Simulation summary

Crystal  Space group  System  Method  Result  expt.
ScFe12B6  R-3m  -  DFT (PBE)  a-axis length 9.509 Å; length of lattice vector c 7.336 Å  -
monoclinic ordered Sn$_{0.75}$Ge$_{0.25}$O  P2$_{1}$, monoclinic  -  rev-vdW-DF2  a-axis length 3.863 Å; lattice parameter b 11.78 Å; length of lattice vector c 6.410 Å; D$_{calc}$ 5.609 g/cm^3; mean nearest-neighbour distance 2.049 Å; ∠(a, c) of the conventional cell 90.23 deg  -
natroxalate (NaCO2)  -  +1% uniaxial strain along [010]  DFT (PBEsol)  a-axis length 3.437 Å; lattice parameter b 5.316 Å; length of lattice vector c 10.41 Å; D$_{calc}$ 2.342 g/cm^3; mean nearest-neighbour distance 1.535 Å; shortest Na–neighbor distance in the first coordination shell 2.343 Å  NaCO2 (P21/c): a = 3.482, b = 5.262, c = 10.432 Å (X-ray powder diffraction, on the paper's own axes)
γ-Li$_{3}$PO$_{4}$  -  -3% biaxial strain parallel to (001)  DFT (PBEsol)  a-axis length 10.16 Å; lattice parameter b 5.921 Å; length of lattice vector c 5.030 Å; D$_{calc}$ 2.541 g/cm^3; mean nearest-neighbour distance 1.675 Å; shortest O–neighbor distance in the first coordination shell 1.542 Å  Li3PO4 (Pnma): a = 10.53, b = 6.12, c = 4.93 Å (diffraction, on the paper's own axes); unstrained Li3PO4 (orthorhombic (S1_2), Pnma): density = 2.45 g/cm³
orthorhombic Ti$_{3}$Ru$_{2}$Al$_{3}$  Pmm2, orthorhombic  -  DFT (PBE)  a-axis length 3.176 Å; lattice parameter b 4.344 Å; length of lattice vector c 8.730 Å; D$_{calc}$ 5.882 g/cm^3; mean nearest-neighbour distance 2.624 Å  -
monoclinic Cu$_{4}$Al$_{3}$  C2/m, monoclinic  +1% biaxial strain parallel to (001)  DFT (r2SCAN)  a-axis length 8.574 Å; lattice parameter b 2.766 Å; length of lattice vector c 7.601 Å; D$_{calc}$ 6.180 g/cm^3; mean nearest-neighbour distance 2.549 Å; shortest Cu–neighbor distance in the first coordination shell 2.523 Å  unstrained Cu4Al3 (ζ): density = 5.6 g/cm³
hexagonal MoSeTe  P$\bar{6}$m2, hexagonal  +0.5% biaxial strain parallel to (0001)  PBE+D3(BJ)  a-axis length 3.395 Å; length of lattice vector c 13.15 Å; D$_{calc}$ 7.655 g/cm^3; mean nearest-neighbour distance 2.624 Å; shortest Se–neighbor distance in the first coordination shell 2.552 Å; longest Se–neighbour distance in the first coordination sphere 2.552 Å  -
tetragonal Sr$_{2}$ZrRuO$_{6}$  I4/m, tetragonal  -  DFT (PBEsol)  a-axis length 5.636 Å; length of lattice vector c 8.075 Å; D$_{calc}$ 6.002 g/cm^3; mean nearest-neighbour distance 2.111 Å; shortest Zr–neighbor distance in the first coordination shell 2.064 Å; longest Zr–neighbour distance in the first coordination sphere 2.066 Å  -
hexagonal Ti$_{2}$P$_{4}$Se  P$\bar{6}$m2, hexagonal  -  DFT (PBEsol)  a-axis length 4.216 Å; length of lattice vector c 10.06 Å; D$_{calc}$ 3.203 g/cm^3; mean nearest-neighbour distance 2.352 Å  -
orthorhombic ordered Hf$_{0.75}$Zr$_{0.25}$O$_{2}$  Amm2, orthorhombic  uniaxial strain ε = -1% along [001]  DFT (PBE)  a-axis length 3.601 Å; lattice parameter b 7.200 Å; length of lattice vector c 10.38 Å; D$_{calc}$ 9.314 g/cm^3; mean nearest-neighbour distance 2.070 Å; shortest O–neighbor distance in the first coordination shell 2.066 Å  -
Heusler FeCo$_{2}$Ge  -  -  DFT (PBE)  a-axis length 5.736 Å; D$_{calc}$ 8.668 g/cm^3; mean nearest-neighbour distance 2.484 Å  a = 5.751 Å (polycrystal, XRD)
tetragonal Ti$_{2}$V$_{2}$Mn$_{2}$FeCo  P4mm, tetragonal  uniaxial strain ε = +2% along [001]  DFT (PBEsol)  a-axis length 4.052 Å; length of lattice vector c 5.883 Å; D$_{calc}$ 7.261 g/cm^3; mean nearest-neighbour distance 2.476 Å; shortest Co–neighbor distance in the first coordination shell 2.500 Å; longest Co–neighbour distance in the first coordination sphere 3.065 Å  -
Ru3Ir  Pmm2  -  DFT (PBE)  a-axis length 2.728 Å; lattice parameter b 4.317 Å; length of lattice vector c 4.732 Å; D$_{calc}$ 14.76 g/cm^3; mean nearest-neighbour distance 2.670 Å; shortest Ir–neighbor distance in the first coordination shell 2.675 Å  -
wurtzite InP  P63mc  -  DFT (PBE)  a-axis length 4.207 Å; length of lattice vector c 6.901 Å; D$_{calc}$ 4.578 g/cm^3; mean nearest-neighbour distance 2.578 Å; shortest P–neighbor distance in the first coordination shell 2.578 Å; longest P–neighbour distance in the first coordination sphere 2.587 Å  InP (F-43m): density = 4.78 g/cm³ (single crystal, 298 K); InP (P63mc): a = 4.142, c = 6.801 Å (nanostructure, X-ray diffraction)
SnGeN2  Ima2  +1.5% biaxial strain in the (001) plane  DFT (PBEsol)  a-axis length 5.717 Å; lattice parameter b 7.813 Å; length of lattice vector c 5.064 Å; D$_{calc}$ 6.441 g/cm^3; mean nearest-neighbour distance 1.967 Å; shortest Sn–neighbor distance in the first coordination shell 2.258 Å  -
orthorhombic NiPt$_{3}$Pd$_{2}$Au$_{2}$  Fmm2, orthorhombic  -  DFT (PBE)  a-axis length 5.535 Å; lattice parameter b 9.395 Å; length of lattice vector c 9.638 Å; D$_{calc}$ 16.58 g/cm^3; mean nearest-neighbour distance 2.739 Å; shortest Ni–neighbor distance in the first coordination shell 2.702 Å  -
orthorhombic CdZnSn$_{4}$O$_{10}$  Amm2, orthorhombic  -1% biaxial strain parallel to (010)  DFT (r2SCAN)  a-axis length 10.44 Å; lattice parameter b 3.978 Å; length of lattice vector c 10.43 Å; D$_{calc}$ 6.235 g/cm^3; mean nearest-neighbour distance 2.025 Å; shortest Cd–neighbor distance in the first coordination shell 2.133 Å  -
hexagonal NiCoIn  P6$_{3}$/mmc, hexagonal  -  DFT (PBE)  a-axis length 4.345 Å; length of lattice vector c 5.178 Å; D$_{calc}$ 9.117 g/cm^3; mean nearest-neighbour distance 2.535 Å; shortest In–neighbor distance in the first coordination shell 2.509 Å; longest In–neighbour distance in the first coordination sphere 2.823 Å  -
monoclinic Nb$_{2}$Mo$_{2}$CN$_{3}$  P2/m, monoclinic  uniaxial strain ε = -1% along [010]  DFT (PBE)  a-axis length 5.142 Å; lattice parameter b 2.930 Å; length of lattice vector c 5.519 Å; D$_{calc}$ 8.622 g/cm^3; mean nearest-neighbour distance 2.178 Å; shortest C–neighbor distance in the first coordination shell 2.163 Å  -
tetragonal LiAgGa$_{2}$S$_{4}$  I$\bar{4}$2m, tetragonal  +1.2% biaxial strain parallel to (001)  DFT (PBEsol)  a-axis length 5.305 Å; length of lattice vector c 11.57 Å; D$_{calc}$ 3.902 g/cm^3; mean nearest-neighbour distance 2.336 Å; shortest Ga–neighbor distance in the first coordination shell 2.302 Å; longest Ga–neighbour distance in the first coordination sphere 2.302 Å  -
hexagonal Ti$_{5}$Sn$_{3}$  P6$_{3}$/mcm, hexagonal  -  DFT (PBE)  a-axis length 8.077 Å; length of lattice vector c 5.445 Å; D$_{calc}$ 6.427 g/cm^3; mean nearest-neighbour distance 2.755 Å; shortest Sn–neighbor distance in the first coordination shell 2.765 Å; longest Sn–neighbour distance in the first coordination sphere 3.237 Å  a = 8.047, c = 5.451 Å (X-ray diffraction)
Au2In  P63/mmc  at 10 GPa  DFT (r2SCAN)  a-axis length 4.675 Å; length of lattice vector c 5.639 Å; D$_{calc}$ 15.83 g/cm^3; mean nearest-neighbour distance 2.739 Å; shortest In–neighbor distance in the first coordination shell 2.699 Å; longest In–neighbour distance in the first coordination sphere 3.045 Å  -
Pt8GeSi7  Pm  -  DFT (PBE)  a-axis length 6.024 Å; lattice parameter b 3.636 Å; length of lattice vector c 11.37 Å; D$_{calc}$ 12.20 g/cm^3; mean nearest-neighbour distance 2.442 Å; ∠(a, c) of the conventional cell 90.13 deg  -
trigonal AgBi$_{2}$Sb$_{2}$  P$\bar{3}$m1, trigonal  pressurized to 2 GPa  DFT (PBE)  a-axis length 3.330 Å; length of lattice vector c 27.69 Å; D$_{calc}$ 9.610 g/cm^3; mean nearest-neighbour distance 3.189 Å; mean distance between the bismuth site and the 12 closest atoms 3.381 Å  -
W$_{2}$Mo$_{2}$S$_{5}$Se$_{3}$  -  free-standing 2D crystal, +3.6% in-plane uniaxial strain perpendicular to the shortest lattice vector  DFT (r2SCAN)  a-axis length 3.210 Å; lattice parameter b 11.60 Å; mean nearest-neighbour distance 2.441 Å; distance between the outermost atomic planes 3.273 Å; shortest Se–neighbor distance in the first coordination shell 2.522 Å; longest Se–neighbour distance in the first coordination sphere 2.569 Å  -
rock-salt NaBr  Fm-3m  at 1.5 GPa  DFT (r2SCAN)  a-axis length 5.817 Å; D$_{calc}$ 3.472 g/cm^3; mean nearest-neighbour distance 2.909 Å; shortest Na–neighbor distance in the first coordination shell 2.909 Å; longest Na–neighbour distance in the first coordination sphere 2.909 Å; volume change -5.700 %  NaBr (NaCl structure, Fm-3m) at ambient pressure: density = 3.2 g/cm³; NaBr (rock-salt (B1), Fm-3m) at ambient pressure: a = 5.96 Å (298 K)
L12 ScGa$_{3}$  Pm$\bar{3}$m, cubic  -  DFT (PBE)  a-axis length 4.122 Å; D$_{calc}$ 6.027 g/cm^3; mean nearest-neighbour distance 2.914 Å  a = 4.095 Å (AuCu3 type)
trigonal Zn$_{2}$SbBr  P3m1, trigonal  -  DFT (PBEsol)  a-axis length 4.363 Å; length of lattice vector c 6.793 Å; D$_{calc}$ 4.928 g/cm^3; mean nearest-neighbour distance 2.583 Å  -
Ta2NbN3  Cm  -2.4% biaxial strain in the (001) plane  DFT (PBE)  a-axis length 7.541 Å; lattice parameter b 2.884 Å; length of lattice vector c 5.956 Å; D$_{calc}$ 13.00 g/cm^3; mean nearest-neighbour distance 2.183 Å; shortest Ta–neighbor distance in the first coordination shell 2.179 Å  -
rock-salt BaS  Fm$\bar{3}$m, cubic  -  DFT (r2SCAN)  a-axis length 6.422 Å; D$_{calc}$ 4.249 g/cm^3; mean nearest-neighbour distance 3.211 Å; shortest S–neighbor distance in the first coordination shell 3.211 Å; longest S–neighbour distance in the first coordination sphere 3.211 Å  a = 6.35 Å (rock salt, 298 K), density = 4.25 g/cm³ (given as specific gravity)
orthorhombic FeNbO$_{4}$  Cmmm, orthorhombic  -  DFT (PBEsol)  a-axis length 6.501 Å; lattice parameter b 6.639 Å; length of lattice vector c 3.037 Å; D$_{calc}$ 5.391 g/cm^3; mean nearest-neighbour distance 1.980 Å  -
hexagonal Li4Eu3TmSn4  P6_3mc  -  PBE+U  a-axis length 9.738 Å; length of lattice vector c 7.684 Å  -